DFT results

crystal	symmetry	case	method	volume [Å^3/atom]	measured
PbTaNO2	P4/mmm	-	SevenNet-l3i5 (machine-learned potential)	13.6	-
rhombohedral AgInS2	R-3m, no. 166	under an applied pressure of 16 GPa	HSE	17.2	AgInS2 (R-3m) at ambient pressure: volume 19.76 Å³/atom (diffraction)
orthorhombic Cs4AsI	Imma, no. 74	-	PET-MAD-S 1.6 (machine-learned potential)	58.5	-
monoclinic Mn4P3	C2/m, no. 12	under an applied pressure of 12 GPa	GGA-PBEsol	10.7	-
monoclinic ZrTi2V6	C2/m, no. 12	under an applied pressure of 5 GPa	r²SCAN	14.6	-
rhombohedral In4Al3As6Sb	R3m, no. 160	-	r²SCAN	26.9	-
rhombohedral W4Cr9	R-3m, no. 166	-0.8% (0001) biaxial strain	r2SCAN+rVV10	12.7	-
tetragonal CoNi3Al4	P4/mmm, no. 123	-	GGA-PBEsol	11.6	-
rhombohedral MnTi3O8	R-3m, no. 166	-	rev-vdW-DF2	11.3	-
monoclinic TiGeO4	C2/m, no. 12	C2/m-type order, 75% pairs of dissimilar atoms	GGA-PBEsol	11.0	-
tetragonal Ti2Si	I4/mcm, no. 140	-	r²SCAN	15.4	-
rhombohedral PtWTe4	R-3m, no. 166	-	rev-vdW-DF2	26.4	-